First-principles data

Compound & Space group & System & lab value & Functional & Volume [Å³/atom] \\
\hline
rock-salt PbSe & - & - & volume 28.45 Å³/atom (120 K, diffraction) & GFN1-xTB (tight binding) & 26.0 \\
Ti4CN3 & Cmmm, orthorhombic & +1.6% (010) biaxial strain & - & PBEsol & 9.7 \\